Calculated properties

PBEsol run on In2NP (P3m1) finished: volume = 20.1 Å³/atom
PBE run on In2AlAsSb2 (Pm) finished: volume = 31.9 Å³/atom
PBEsol run on 2H delafossite copper indium oxide, (0001) biaxial strain, ε = -3.6% finished: volume = 13.0 Å³/atom; vs measured: unstrained CuInO2 (R-3m): volume 13.60 Å³/atom (diffraction)
PBE run on In5AlAs2Sb4 (P3m1) finished: computed band gap = 0.00 eV
MACE-MPA-0 (machine-learned potential) run on Zr2FePt3 (R-3m) finished: elastic constant C44 = 66.54 GPa, Poisson's ratio (Hill average) = 0.310, longitudinal speed of sound in a polycrystal = 4.839 km/s, transverse speed of sound in a polycrystal = 2.537 km/s, elastic Debye temperature = 328.1 K
LDA run on Ba3SrNb2O9 (P-3m1), +3% equibiaxial strain in (0001), other strain components zero finished: hole mass (harmonic mean over directions) = 1.698 m_e, energy relative to the unstrained cell = 23.99 meV/atom, mean in-plane stress, positive in tension = 7.913 GPa
PBEsol run on YScN2 (P4/mmm), uniaxial [100] strain of -3% (remark: without LO-TO splitting) finished: top optical phonon = 521 cm-1
LDA run on VIrS4 (P21/c), under 5 GPa finished: net moment = 0.16 μB/atom
PET-OMat-S+D3(BJ) (machine-learned potential) run on SnSSe (Cm) finished: volume = 24.2 Å³/atom
PBE+D3(BJ) run on arsenous iodide, two-dimensional crystal, strained +1% along both in-plane axes finished: ionization energy = 6.25 eV
PET-OMat-S (machine-learned potential) run on YAlN2 (P4/mmm) finished: shear modulus (Hill average) = 134.8 GPa, Young's modulus (Hill average) = 322.1 GPa, elastic constant C11 = 366.7 GPa, elastic constant C12 = 58.50 GPa, elastic constant C13 = 97.40 GPa, elastic constant C33 = 341.3 GPa
PBE run on HgZnGaP2 (P2/m) finished: energy of formation = 0.11 eV/atom
PBE run on dicopper selenide (Pn-3m), under 3 GPa finished: computed smallest direct gap = 1.678 eV; vs measured: Cu2Se (fluorite, Fm-3m) at ambient pressure: band gap 1.2 eV (300 K, direct, uncertain)
PBEsol run on cobalt tetraphosphide (Immm) finished: density of states within about 0.2 eV of the Fermi level = 0.459 states/eV per atom
rSCAN run on ZrTiSi2 (Pmmn) finished: density of states within about 0.2 eV of the Fermi level = 0.372 states/eV per atom
PBEsol run on scandium orthoaluminate perovskite (Pnma) finished: longest distance from Al to its first shell of neighbours = 1.915 Å
PET-MAD-S 1.6 (machine-learned potential) run on Sc3CoC4 (Immm), (001) biaxial strain, ε = -1% finished: volume = 10.9 Å³/atom; vs measured: unstrained Sc3CoC4 (Immm): volume 11.11 Å³/atom (293 K, diffraction)
PET-OMAD-S (machine-learned potential) run on InGaO3 (R32), (10-10) biaxial strain, ε = +1.5% finished: volume = 11.4 Å³/atom; vs measured: unstrained InGaO3 (P63/mmc): volume 11.42 Å³/atom (diffraction)
r2SCAN run on Sr2ZrNbO6 (P4/mmm) (remark: doubtful: it includes the strain energy of another functional's geometry) finished: energy of formation = -3.29 eV/atom
PBE run on HfNb3O8 (Immm), (001) biaxial strain, ε = -1% finished: longest distance from O to its first shell of neighbours = 2.112 Å, strain normal to the (001) plane = 0.515 %
r2SCAN run on GeAsSe, sheet, +3% biaxial strain in its plane finished: energy relative to the unstrained cell = 13.15 meV/atom, mean in-plane stress, positive in tension = 1.634 N/m
LDA run on Hf6C5N (C2/m) finished: mean distance from the Hf site to its 6 nearest neighbours = 2.279 Å
MACE-MPA-0 (machine-learned potential) run on hafnium germanate (Cmmm), +1.5% [010] uniaxial strain, lateral dimensions fixed finished: energy relative to the unstrained cell = 3.248 meV/atom, uniaxial stress, positive in tension = 6.074 GPa
optB88-vdW run on WC-type molybdenum monophosphide, +2.4% equibiaxial strain in (0001), other strain components zero (remark: without LO-TO splitting) finished: top optical phonon = 370 cm-1; vs measured: unstrained MoP (P-6m2): highest zone-centre phonon 409 cm⁻¹ (single crystal, Raman at room temperature)
GW (G0W0 from LDA) run on InGaAlP3 (P3m1) finished: computed smallest direct gap = 1.631 eV
PET-OMat-S (machine-learned potential) run on ordered Ta0.5Nb0.5P (P4/mmm) finished: volume = 16.3 Å³/atom
r2SCAN run on WAl (P4/mmm) finished: computed band gap = 0.00 eV
PBEsol run on HfGeSi4N8 (Pm), +2.25% uniaxial strain along [010] finished: energy relative to the unstrained cell = 6.746 meV/atom, uniaxial stress, positive in tension = 8.157 GPa
PBEsol run on GaAlO3 (R3c), uniaxial [0001] strain of -3% finished: volume = 9.1 Å³/atom
PET-OMat-S (machine-learned potential) run on TeMoO6 (P4/mmm) finished: elastic constant C44 = 90.10 GPa, Poisson's ratio (Hill average) = 0.202, longitudinal speed of sound in a polycrystal = 8.625 km/s, transverse speed of sound in a polycrystal = 5.269 km/s, elastic Debye temperature = 721.0 K
PBE run on CaCu2O2 (I41/amd), uniaxial [110] strain of +0.8% finished: volume = 13.6 Å³/atom
r2SCAN run on chromic chloride, two-dimensional crystal finished: electron affinity = 5.00 eV